| Formula | Space group | System | expt. | Theory | Remark | Highest-frequency Γ mode without LO–TO splitting [cm-1] |
|---|---|---|---|---|---|---|
| fluorite-type iron disilicide | - | +3.6% biaxial strain in the (001) plane, other dimensions held | - | PET-OMat-S (machine-learned potential) | without LO-TO splitting | 279 |
| chalcopyrite CuInSe2 | I-42d | +2.4% biaxial strain in the (110) plane, other dimensions held | unstrained CuInSe2 (I-42d): highest zone-centre phonon = 212 cm⁻¹ (unpolarised far-infrared reflectivity) | DFT-r2SCAN | without LO-TO splitting | 196 |
| SbAl3As4 | P3m1 | - | - | GFN1-xTB (tight binding) | without LO-TO splitting | 362 |
| Cd4Zn2Se2Te3S | P1, No. 1 | +2% biaxial strain in the (100) plane, other dimensions held | - | DFT-HSE06 | without LO-TO splitting | 255 |
| Sr4NBiO | I4mm, No. 107 | - | - | DFT-r2SCAN | without LO-TO splitting | 379 |
| Ca2SnO4 | Pbam | - | - | DFT-r2SCAN | without LO-TO splitting | 624 |
| LaY2NC2 | P-3m1, No. 164 | -1% biaxial strain in the (0001) plane | - | PET-OMAD-S (machine-learned potential) | without LO-TO splitting | 465 |
| YSc2Al6 | P6/mmm, No. 191 | - | - | DFT-HSE06 | without LO-TO splitting | 425 |
| In3AlNSb3 | Amm2 | +4.5% shear strain between [010] and [001] | - | DFT-r2SCAN | without LO-TO splitting | 448 |
| Zr2MoPd | P4/mmm, No. 123 | - | - | HISS | without LO-TO splitting | 236 |
| NbAsP | C2/m | +1.2% shear strain between [001] and [010] | - | DFT-PBEsol | without LO-TO splitting | 376 |
| ordered InP0.5As0.25Sb0.25 | P3m1, No. 156 | at 4 GPa | - | DFT-r2SCAN | without LO-TO splitting | 342 |
| TaNiCuAl | F-43m, No. 216 | - | - | DFT-PBEsol | without LO-TO splitting | 290 |
| Be3N2 | P63/mmc | - | - | DFT (LDA) | without LO-TO splitting | 1134 |
| Rb4Se3S | P3m1 | - | - | DFT-HSE06 | without LO-TO splitting | 374 |
| Mg4Nb2O9 | P63/m | - | - | DFT-PBEsol | without LO-TO splitting | 815 |
| MgAl3O | Pm-3m | - | - | DFT-r2SCAN | without LO-TO splitting | 261 |
| ordered Na0.5Li0.5BeSb | P-3m1, No. 164 | +3.6% uniaxial strain along [11-20], other dimensions held | - | DFT-HSE06 | without LO-TO splitting | 484 |
| TaCr | Pm-3m, No. 221 | - | - | vdW-DF3-opt2 | without LO-TO splitting | 257 |
| Ni2AgCuIn2 | P3m1, No. 156 | -1% biaxial strain in the (11-20) plane | - | DFT-PBEsol | without LO-TO splitting | 220 |
| Ta3Mn | Cmmm, No. 65 | - | - | PET-OMat-S (machine-learned potential) | without LO-TO splitting | 243 |
| silver tetrathioarsenate (Ag3AsS4) | I-42m, No. 121 | - | - | SevenNet-0 (machine-learned potential) | without LO-TO splitting | 325 |
| Sc2FeAuC | P4/mmm, No. 123 | at 4 GPa | - | DFT-HSE06 | without LO-TO splitting | 843 |
| AlSn3Cu2 | Fmm2, No. 42 | -3.6% uniaxial strain along [010], other dimensions held | - | DFT-PBEsol | without LO-TO splitting | 215 |